According to vdW-DF2, CsCl-type LaMg has a cell parameter a of 4.028 angstrom. When it is measured, a = 3.97 Å (diffraction).